Computed values

Ba2InGaO5 (Imma) by r2SCAN -> formation enthalpy -2.47 eV atom⁻¹
SrPb2SnTe4 (R-3m) by r2SCAN -> formation enthalpy -0.81 eV atom⁻¹
Mn2Pd3 (Cmcm) by r2SCAN -> formation enthalpy -0.48 eV atom⁻¹
LaN2 (C2/c) by r2SCAN+rVV10 -> formation enthalpy -1.13 eV atom⁻¹
NaSi2O4(OH) (C2/m) by r2SCAN -> formation enthalpy -2.53 eV atom⁻¹
Cs3OCl (Pm-3m) by r2SCAN -> formation enthalpy -1.50 eV atom⁻¹
Mo3NiB3 (Cmcm) by r2SCAN -> formation enthalpy -0.51 eV atom⁻¹
CsCl-type rhodium aluminide by r2SCAN -> formation enthalpy -1.17 eV atom⁻¹; vs expt.: formation enthalpy = -212.7 kJ/mol, or -1.102 eV/atom (powder, direct synthesis calorimetry)